Computed values

tetragonal perovskite barium titanate, pressure: 2 GPa / GGA-PBEsol / volume 13 Å³ per atom [experiment: BaTiO3 (P4mm) at ambient pressure: volume = 12.81 Å³/atom (298 K, diffraction)]
Ga$_{2}$AlAs$_{3}$ (P3m1, trigonal) / MACE-MPA-0 (machine-learned potential) / volume 24 Å³ per atom
orthorhombic zinc silicon nitride (Pna2$_{1}$, orthorhombic) / HSE06@PBE / computed band gap 4.7 eV
NiSnO2Cl2, sheet, +1.5% uniaxial strain along a shortest lattice vector, other dimensions held / SevenNet-0 (machine-learned potential) / energy relative to the unstrained cell 1.402 meV/atom / uniaxial stress, positive in tension 1.317 N/m
MgScS2I (I-4m2), +0.75% biaxial strain in the (001) plane / r²SCAN / energy relative to the unstrained cell 0.461 meV/atom / mean in-plane stress, positive in tension 0.399 GPa
In$_{4}$GaAlN$_{6}$ (Cm, monoclinic) / GGA-PBEsol / density 6.405 g/cm³ / mean distance to the nearest neighbour 2.043 Å / lattice constant a 14.88 Å / lattice constant b 3.383 Å / lattice constant c 6.769 Å / β of the conventional cell 103.1 °
Sc$_{2}$Al (P6$_{3}$/mmc, hexagonal) / SCAN / density of states within about 0.2 eV of the Fermi level 1.212 states/eV per atom
RuSi2 (Fm-3m), on the lattice of NiSi2 / AM05 (remark: without LO-TO splitting) / top optical phonon 377 cm⁻¹
ordered Sn$_{0.5}$Si$_{0.5}$O$_{2}$ (P-6m2, hexagonal) / MACE-MPA-0 (machine-learned potential) / volume 23 Å³ per atom
YBiGa$_{2}$O$_{6}$ (R3, rhombohedral) / GW (G0W0 from PBE) / computed band gap 4.1 eV
InPbI3 (Cmcm) / GGA-PBEsol (remark: without LO-TO splitting) / top optical phonon 106 cm⁻¹
Mg$_{2}$CdO$_{3}$ (C2/m, monoclinic), under biaxial strain of -1.5% in the (100) plane / GGA-PBEsol / volume 10 Å³ per atom
MgZnO2 (P3m1), -2% uniaxial strain along [0001] / rigid-ion Morse (force field) / volume 12 Å³ per atom
Th$_{2}$Fe$_{17}$ (R-3m, rhombohedral) / DFT-LDA / net moment 1.1 μB per atom [experiment: saturation moment per atom = 1.6 μB (powder, 5 K, SQUID magnetometry up to 5.5 T)]
CrFeB$_{2}$ (I4$_{1}$md, tetragonal), uniaxial [110] strain of -1% / SevenNet-l3i5 (machine-learned potential) / energy relative to the unstrained cell 1.021 meV/atom / uniaxial stress, positive in tension -3.971 GPa
ordered Mg$_{0.25}$Cd$_{0.5}$Zn$_{0.25}$Se (Cm, monoclinic) / PET-OMat-S (machine-learned potential) / energy of formation -0.8 eV per atom
carbon dioxide (P6$_{2}$22, hexagonal) / DFT-LDA / computed smallest direct gap 6.280 eV
BaPbTi$_{2}$O$_{6}$ (P4/mmm, tetragonal), pressure: 5 GPa / GGA-PBEsol (remark: without LO-TO splitting) / top optical phonon 717 cm⁻¹
WTaAl$_{10}$ (P312, trigonal) / GGA-PBEsol / density 5.660 g/cm³ / mean distance to the nearest neighbour 2.752 Å / lattice constant a 4.911 Å / lattice constant c 8.913 Å / mean distance from the Ta site to its 12 nearest neighbours 2.809 Å
α-tin monoxide, under biaxial strain of +2% in the (001) plane / rVV10 (remark: without LO-TO splitting) / top optical phonon 396 cm⁻¹
EuYbMg4Bi4 (C2/m) / SevenNet-0 (machine-learned potential) / energy of formation -0.5 eV per atom
GaSnN$_{2}$ (R-3m, rhombohedral), pressure: 7.5 GPa / GGA-PBEsol / density of states within about 0.2 eV of the Fermi level 0.217 states/eV per atom / mean Fermi velocity 8.585 10⁵ m/s
ordered AuAl$_{1.25}$Ga$_{0.75}$ (P-42m, tetragonal) / r2SCAN+SOC (remark: doubtful: it includes the strain energy of another functional's geometry) / energy of formation -0.4 eV per atom
Nb$_{3}$CN$_{2}$ (Pmmn, orthorhombic), under biaxial strain of -3% in the (001) plane, other dimensions fixed / PET-OMAD-S (machine-learned potential) / energy relative to the unstrained cell 44.67 meV/atom / mean in-plane stress, positive in tension -23.96 GPa